Simulation summary

With DFT (r2SCAN), we obtain for Ca$_{2}$SbO$_{3}$(OH)$_{3}$ (P6$_{3}$cm, hexagonal) (remark: without LO-TO splitting) a top zone-centre optical mode of 2996 1/cm.

Calculations on Na13Mg4(CO3)8Cl5 (F23) with DFT (r2SCAN) (remark: without LO-TO splitting) yield a top zone-centre optical mode of 1561 1/cm.

With DFT (r2SCAN), we obtain for scheelite-type ScVO$_{4}$ (I4$_{1}$/a, tetragonal) (remark: without LO-TO splitting) a top zone-centre optical mode of 839 1/cm. When it is measured, the highest zone-centre phonon is 826.1 cm⁻¹ (powder, Raman).

With r²SCAN+rVV10, we obtain for beta-TeO2 (Pbca) (remark: without LO-TO splitting) a top zone-centre optical mode of 755 1/cm. Measurements on TeO2 (alpha-TeO2 tetragonal, P41212) find a highest zone-centre phonon of 784 cm⁻¹ (single crystal, polarized Raman).